First-principles data

compound; space group; case; functional; remark; computed Eg [eV]; experiment
Ba2LaFeO6; Fm-3m; -; PBEsol+SOC; not the ground state; 0.41; -
(100) CaGa4 surface; I4/mmm; 8.6 Å thick; HSE06; -; 0.00; -
ordered Sn0.8Ge0.2Te; I4; -; PBEsol; -; 0.25; -
Y3PdAl3Si2; -; (10-10)-oriented slab, roughly 12 angstroms thick, using the ordered phase's crystallographic axes, outermost yttrium atoms replaced by lanthanum; vdW-DF3-opt2; -; 0.00; -
W5As4; -; (110)-oriented slab, approx. thickness 14 Å, Bi instead of the outermost As; mBEEF; -; 0.00; -
Ga2Te5; Cmc21; two-dimensional structure, layer count 2; HISS; -; 1.49; Ga2Te5 (I4/m): smallest direct gap = 1.36 eV (film, optical absorption corrected for scattering)
Au2Ag3; Fdd2; (010) surface, 10.5 Å film; HSEsol; -; 0.00; -
LaHfSbO6; P312; -; HSEsol; -; 5.11; -
InGaBi2; C2/m; (110) surface, 12.8 Å film; HSE06; -; 0.00; -
MgPb2S3; Immm; (001) surface, 12.2 Å film; HSE06; -; 1.85; -
Ni2InGa2; P-3m1; -; r2SCAN; -; 0.00; -
TmAgSe2; P212121; -; PBEsol; -; 0.00; -
RuNbO4; P-421m; -; HSE06; -; 0.00; -
Hf2PtNiSi2; R3m; -; LAK; -; 1.08; -
(10-10) Bi2SbTe surface; R-3m; 8.0 Å thick; HISS; -; 0.00; -
(100) Ru3Ga2Al surface; Cmmm; 4.2 Å thick; HSE06; -; 0.00; -